First-principles data

CuMgV$_{2}$O$_{7}$ (copper magnesium vanadium oxide) (space group Cc, no. 9) by hybrid DFT (HSE06) => theoretical minimum direct band gap 3.79 eV
α-GeS by r2SCAN+D4 => theoretical minimum direct band gap 1.32 eV [measured: smallest direct gap 1.6 eV (single crystal, room-temperature absorption)]
GeS$_{3}$ (space group P2$_{1}$/m, no. 11) by hybrid DFT (HSE06) => theoretical minimum direct band gap 1.23 eV, theoretical band gap including spin-orbit coupling 1.18 eV [measured: GeS3 (amorphous): optical gap 2.73 eV]
SrAg2SiS4 (space group I-42m) by hybrid DFT (HSE06) => theoretical minimum direct band gap 2.34 eV, theoretical band gap including spin-orbit coupling 1.73 eV [measured: band gap 2.08 eV (tetragonal Ag2BaGeS4 type, powder, diffuse reflectance)]